Computed values

- C₆H₇K₂NO₉S (P1̄, triclinic): r2SCAN+rVV10 atomic volume 11.4 Å³/atom; vs measured: volume 11.80 Å³/atom (133 K, diffraction)
- CaRu₂AsP (I4mm, tetragonal): r2SCAN meta-GGA atomic volume 17.1 Å³/atom
- Tl₂SeI₂Br₄ (I4/m, tetragonal): r2SCAN+rVV10 atomic volume 32.7 Å³/atom
- Y₆Rh₂AuTe₃ (C2/m, monoclinic): r2SCAN+rVV10 atomic volume 26.7 Å³/atom
- Sr₃Al₂PuO₉ (P3̄m1, trigonal): r2SCAN meta-GGA atomic volume 12.1 Å³/atom
- Na₄Al₃Ge₃O₁₂Br (P4̄3n, cubic): r2SCAN meta-GGA atomic volume 16.3 Å³/atom; vs measured: volume 16.35 Å³/atom (diffraction)
- Ni₅Zn₂Ge (I4/mmm, tetragonal): r2SCAN meta-GGA atomic volume 11.3 Å³/atom
- Fe₂Co₈Rh (C2/m, monoclinic): r2SCAN meta-GGA atomic volume 11.4 Å³/atom
- strontium metavanadate (C222, orthorhombic): r2SCAN meta-GGA atomic volume 14.4 Å³/atom; vs measured: SrV2O6 (Pnma): volume 12.49 Å³/atom (diffraction)
- TlMoO₂F₃ (Imma, orthorhombic): r2SCAN+rVV10 atomic volume 16.0 Å³/atom
- LaNiRhSnP (P4/nmm, tetragonal): r2SCAN meta-GGA atomic volume 18.4 Å³/atom
- Pd(AsF6)Br (P1): r2SCAN+rVV10 atomic volume 15.4 Å³/atom
- Ti₂F₁₃ (P1̄, triclinic): r2SCAN+rVV10 atomic volume 13.8 Å³/atom
- Ra₄Pd (P2/m, monoclinic): r2SCAN+rVV10 atomic volume 57.9 Å³/atom
- RbHoCdBr₆ (P3̄1c, trigonal): r2SCAN+rVV10 atomic volume 36.1 Å³/atom
- SrInAlS₄ (Cmcm, orthorhombic): r2SCAN+rVV10 atomic volume 25.8 Å³/atom